ordered GeSe0.5Te0.5 (Cm), (010) facet, 4.0 Å thick / PBEsol / ionization energy: 4.60 eV
Sb2Se3 (Pnma), sheet, 1 layer / r2SCAN+D4 / ionization energy: 5.34 eV; vs measured: Sb2Se3 (orthorhombic, Pbnm setting, Pnma): ionisation energy = 5.13 eV ((100) face, XPS valence band edge and secondary electron cut-off)
Cs2HF (R-3m), (11-20) facet, 4.3 Å thick / HSE06@PBE / ionization energy: 3.83 eV
GeSiCSn (P3m1), (11-20) facet, 3.7 Å thick / PBE / ionization energy: 4.75 eV
BiSbSTe2 (Pm), (010) facet, 14.7 Å thick / r²SCAN / ionization energy: 4.99 eV
Ge2N2O (Cmc21), (110) facet, 4.9 Å thick / LDA / ionization energy: 6.75 eV
YInTe2Cl2 (Pc), atomically thin sheet, number of layers: 1 / LDA (remark: doubtful) / ionization energy: 5.88 eV
ordered Sb2S1.5Te1.5 (C2/m), (010) facet, 6.1 Å thick / PW91 / ionization energy: 4.50 eV
corundum-type Ga2O3, (0001) facet, 11.2 Å thick / HSE06@PBE / ionization energy: 8.21 eV
B2PSb (P3m1), (11-20) facet, 6.9 Å thick / r²SCAN / ionization energy: 4.98 eV
Zn5SeTe4 (R3m), (11-20) surface, 6.4 Å film / r2SCAN+D3(BJ) / ionization energy: 5.55 eV
GaS (R-3m), atomically thin sheet, 3-layer-thick film / PBE+D4 / ionization energy: 5.77 eV; vs measured: GaS (P63/mmc): ionisation energy = 6.5 eV